Simulation summary

Crystal, Symmetry, Functional, Theoretical smallest direct gap [eV], experiment
Sn3S2Se4, P-3m1, rev-vdW-DF2, 0.749, -
tetragonal ScAlN2, P-4m2, mBJ, 4.176, -
beta-quartz SiO2, -, PBE0@PBE, 8.331, "SiO2 (P42/mnm): optical gap = 8.75 eV (single crystal, 290 K, optical absorption threshold)"
tetragonal Hf2ZrTiO8, P-42m, HSEsol, 5.103, -